O1 Zr3 (space group R32) by PBEsol → volume 17.7 Å³/atom [expt.: O1 Zr3 (R-3c): volume 17.83 Å³/atom (diffraction)]
ordered BaZr0.5Ti0.5O3 (space group P4/mmm), +2% isotropic strain within the (001) plane by PBE → energy relative to the unstrained structure 10.39 meV/atom, mean biaxial stress (tension positive) 5.790 GPa